First-principles data

- C2Ge2La5 (space group Pbam, No. 55): r2SCAN (remark: without LO-TO splitting) highest phonon wavenumber at q = 0 (without LO–TO splitting) 1231 cm-1
- CoNiSi (cobalt nickel silicide) (space group Pnma, No. 62): r2SCAN (remark: without LO-TO splitting) highest phonon wavenumber at q = 0 (without LO–TO splitting) 413 cm-1
- F4HKOTe (space group P21, No. 4): r2SCAN (remark: without LO-TO splitting) highest phonon wavenumber at q = 0 (without LO–TO splitting) 3452 cm-1
- plumbic oxide (space group Pnma, No. 62): r2SCAN (remark: without LO-TO splitting) highest phonon wavenumber at q = 0 (without LO–TO splitting) 556 cm-1 [experiment: PbO2 (P42/mnm): highest zone-centre phonon = 653 cm⁻¹ (Raman)]
- Ag3AuF8 (silver gold fluoride) (space group C222, No. 21): r2SCAN (remark: has imaginary modes; without LO-TO splitting) highest phonon wavenumber at q = 0 (without LO–TO splitting) 587 cm-1
- SrSb2O4 (space group C2/m): r²SCAN+rVV10 (remark: without LO-TO splitting) highest phonon wavenumber at q = 0 (without LO–TO splitting) 748 cm-1
- BaGeO5Sn (space group C2/c, No. 15): r2SCAN (remark: without LO-TO splitting) highest phonon wavenumber at q = 0 (without LO–TO splitting) 817 cm-1
- magnesium metastannate (space group R3c, No. 161): r2SCAN (remark: without LO-TO splitting) highest phonon wavenumber at q = 0 (without LO–TO splitting) 699 cm-1
- dicesium selenide (space group Pnma, No. 62): r²SCAN+rVV10 (remark: without LO-TO splitting) highest phonon wavenumber at q = 0 (without LO–TO splitting) 118 cm-1
- CaMgAg (space group Pnma): r2SCAN (remark: without LO-TO splitting) highest phonon wavenumber at q = 0 (without LO–TO splitting) 224 cm-1
- BaCo4InO7 (space group P1): r²SCAN+U (remark: without LO-TO splitting) highest phonon wavenumber at q = 0 (without LO–TO splitting) 646 cm-1
- Gd3InO6 (gadolinium indium oxide) (space group Cmc21, No. 36): r2SCAN (remark: without LO-TO splitting) highest phonon wavenumber at q = 0 (without LO–TO splitting) 604 cm-1